* Fe5GaIn2 (space group P4/mmm, No. 123), pressurized to 20 GPa: DFT-r2SCAN dilatation ΔV/V -11.97 %
* K2NbCl2Br4 (space group C2/m, No. 12): DFT-PBEsol average volume per atom 29 A^3/atom
* C6H4BrNO (space group P2_1, No. 4), pressurized to 2 GPa: HSE06+D3 average volume per atom 11 A^3/atom; vs measured: C6H4BrNO (P21) at ambient pressure: volume 11.84 Å³/atom (100 K, diffraction)
* TaV5Nb (space group P-1, No. 2), pressurized to 10 GPa: DFT-PBEsol DOS near EF (about ±0.4 eV) 1.406 states/eV per atom
* CoPt5Zn4 (space group P4/mmm, No. 123): DFT (LDA) DOS near EF (about ±0.2 eV) 0.467 states/eV per atom, spin polarization near EF -43.28 %, largest atomic spin magnetic moment 1.857 Bohr magnetons
* VNbC2 (space group P-6m2, No. 187), pressurized to 5 GPa: PBEsol+SOC DOS near EF (about ±0.2 eV) 0.531 states/eV per atom, mean magnitude of the group velocity on the Fermi surface 3.790 10⁵ m/s
* CdPb4S3Se2 (space group I4/mmm): MS-PBEl (remark: doubtful: it includes the strain energy of another functional's geometry) ΔHf -0.4 eV per atom
* FeGeO2 (space group Cm): PBEsol+DMFT largest persistent d-electron local moment in the paramagnet 3.771 Bohr magnetons, largest instantaneous d-shell magnetic moment 3.815 Bohr magnetons
* MgV2O5 (space group Cmcm, No. 63): vdW-DF-cx magnetic moment per atom 0.2 Bohr magnetons per atom
* U4ReOsAl6 (space group P-3m1, No. 164), +3% uniaxial deformation along [0001]: DFT (LDA) DOS near EF (about ±0.4 eV) 1.685 states/eV per atom, spin polarization near EF 27.25 %, largest atomic spin magnetic moment 1.489 Bohr magnetons, elastic strain energy 8.568 meV per atom, stress along the uniaxial loading direction (positive for tension) 5.508 GPa
* Mn2Ge (space group P6_3/mmc, No. 194), +2.25% biaxial strain in (0001), no Poisson relaxation: DFT-PBEsol elastic strain energy 15.53 meV per atom, mean in-plane stress (negative in compression) 8.939 GPa
* C8H7ClO2Ru (space group P-1), +3% biaxial strain in the (001) plane, other dimensions held: rVV10 elastic strain energy 1.252 meV per atom, mean in-plane stress (negative in compression) 0.518 GPa
* UPdSb2 (space group P4/nmm, No. 129), (001) in-plane biaxial strain of +1%: DFT (LDA) DOS near EF (about ±0.4 eV) 1.881 states/eV per atom, largest atomic spin magnetic moment 1.744 Bohr magnetons
* D019 Ti3In: optB86b-vdW DOS near EF (about ±0.2 eV) 1.008 states/eV per atom
* RbAlBiH (space group R3m): DFT-r2SCAN arithmetic mean of the Voigt and Reuss shear moduli 15.53 GPa, VRH-averaged elastic modulus E 38.57 GPa, elastic stiffness coefficient c11 56.53 GPa, elastic stiffness coefficient c12 20.75 GPa, elastic stiffness coefficient c13 8.68 GPa
* Hf2Nb2B3 (space group C2/m), +1% biaxial strain in the (001) plane: DFT-r2SCAN maximum first-shell bond length around boron 2.446 Å, lattice strain Δd/d0 of the (001) planes -0.712 %
* C3H12GaN (space group R3m, No. 160), pressurized to 6 GPa: DFT (LDA) (remark: doubtful) hole effective mass mh* harmonically averaged over directions 0.887 mₑ
* Co2NiAl (space group Fm-3m, No. 225), uniaxial strain ∥ [111]: +1.6%, transverse dimensions constant: PET-OMat-S (machine-learned potential) elastic strain energy 3.328 meV per atom, stress along the uniaxial loading direction (positive for tension) 5.769 GPa
* CdZnGeSe4 (space group I-4, No. 82), (001) in-plane biaxial strain of -4.5%: TASK hole effective mass mh* harmonically averaged over directions 0.725 mₑ
* Cr3Si (space group Fm-3m, No. 225): optB86b-vdW magnetic moment per atom 0.2 Bohr magnetons per atom
* CsGeO6Cl (space group P312, No. 149), -1.6% uniaxial deformation along [11-20]: DFT-HSE06 lattice parameter along the a axis 4.726 Å, cell length c 6.817 Å, mass per unit volume 4.295 g/cm3, nearest-neighbor distance averaged over all atoms 1.831 Å, shortest Cs–neighbor distance in the first coordination shell 3.005 Å, maximum first-shell bond length around cesium 3.020 Å
* RbLiWO4 (space group P6_3, No. 173): DFT-r2SCAN average volume per atom 18 A^3/atom
* V3MoC4 (space group I4/mmm, No. 139): PET-MAD-S 1.6 (machine-learned potential) ΔHf -0.4 eV per atom
* Bi4Te4SeS (space group P2/m, No. 10), -2.25% uniaxial deformation along [010]: r2SCAN+D3(BJ) average volume per atom 32 A^3/atom